DFT-HSE06 gives ordered PbTe0.5Se0.5 (Pmc2_1, no. 26) (lattice fixed to that of Sn2TeSe) (remark: doubtful: the step to a band edge, which was taken from another method's bands, may not hold here) a computed band gap of 0.35 eV. In the lab, unstrained PbTe0.5Se0.5 (alloy, Fm-3m) shows a band gap of 0.3 eV (300 K, optical gap).

GW (G₀W₀@LDA) gives GeZrO4 (Cmmm, no. 65) (uniaxial strain ε = +1% along [010]) a computed band gap of 3.12 eV.